First-principles data

Cr2VS4 (C2/m); r2SCAN+rVV10; volume: 16.5 Å³ per atom
Li5Mn3Sb4 (P-43m); r²SCAN; volume: 22.6 Å³ per atom
CdTe (cadmium telluride); r2SCAN+D4; volume: 34.8 Å³ per atom [experiment: volume 34.01 Å³/atom (diffraction)]
SrLa2Pt3Bi4 (I-42d); PBE; volume: 27.5 Å³ per atom